Computed values

Mg₄CdZnO₆ (space group P3̄m1, no. 164), -2% uniaxial deformation along [112̄0]
functional: PBEsol
hole mass (harmonic mean over directions): 1.229 m_e
energy relative to the unstrained cell: 3.292 meV/atom
uniaxial stress, positive in tension: -5.154 GPa

AuCuSbBi (space group P3m1)
functional: WC
remark: doubtful
mean Fermi velocity: 8.116 10⁵ m/s

MgZn₄O₅ (space group R3m, no. 160)
functional: PBE
electron effective mass: 0.17 m_e

Ti₃S₅Se (space group P3m1, no. 156)
functional: PBE+D3(BJ)
remark: without LO-TO splitting
highest zone-center phonon: 395 cm-1

AuCuSn8 (space group C222), +1% uniaxial strain along [100]
functional: PBEsol
lattice constant a: 6.501 Å
lattice constant b: 11.54 Å
lattice constant c: 6.440 Å
density: 8.316 g/cm³
mean distance to the nearest neighbour: 2.774 Å
shortest distance from Au to its first shell of neighbours: 2.857 Å

FeCo₂Ni (space group P4/mmm, no. 123)
functional: PET-OMat-S (machine-learned potential)
formation energy: -0.03 eV/atom

Cd2ZnSTe2 (space group Imm2), -1% biaxial strain in the (001) plane
functional: LDA
volume: 27.2 Å³/atom

AgCuBr2 (space group P3m1), +1% biaxial strain in the (0001) plane
functional: GFN1-xTB (tight binding)
remark: doubtful
hole mass (harmonic mean over directions): 2.987 m_e

CsAlSeTe (space group Fmmm, no. 69), +1.5% uniaxial deformation along [010]
functional: PET-MAD-S 1.6 (machine-learned potential)
energy relative to the unstrained cell: 0.504 meV/atom
uniaxial stress, positive in tension: 0.296 GPa

Cu₃VSe₂S₂ (space group Cmm2, no. 35), ε_biax = -1.2% in the (010) plane
functional: PBE
remark: doubtful
electron effective mass: 1.55 m_e

WSeTe, free-standing 2D crystal
functional: PBEsol
lattice constant a: 3.376 Å
lattice constant b: 5.824 Å
mean distance to the nearest neighbour: 2.584 Å
height between the outermost atoms: 3.764 Å
shortest distance from W to its first shell of neighbours: 2.523 Å
longest distance from W to its first shell of neighbours: 2.709 Å

MnTe (space group P63/mmc), at 1 GPa
functional: WC
magnetic moment: 0.00 μB/atom

SnSi7C8 (space group R3m)
functional: PBE
remark: doubtful: it includes the strain energy of another functional's geometry
formation energy: -0.05 eV/atom

W₃MoGeSi₇ (space group Cm, no. 8), ε_biax = +1.2% in the (001) plane
functional: SevenNet-l3i5 (machine-learned potential)
energy relative to the unstrained cell: 4.445 meV/atom
mean in-plane stress, positive in tension: 4.175 GPa

Sc3Co2Ge3 (space group Cmcm), +2% biaxial strain in the (001) plane, other dimensions held
functional: r2SCAN
mean distance to the nearest neighbour: 2.536 Å
shortest distance from Ge to its first shell of neighbours: 2.332 Å
longest distance from Ge to its first shell of neighbours: 2.462 Å

gallium monophosphide (GaP)
functional: LDA
volume: 19.6 Å³/atom
measured: volume = 20.24 Å³/atom (diffraction)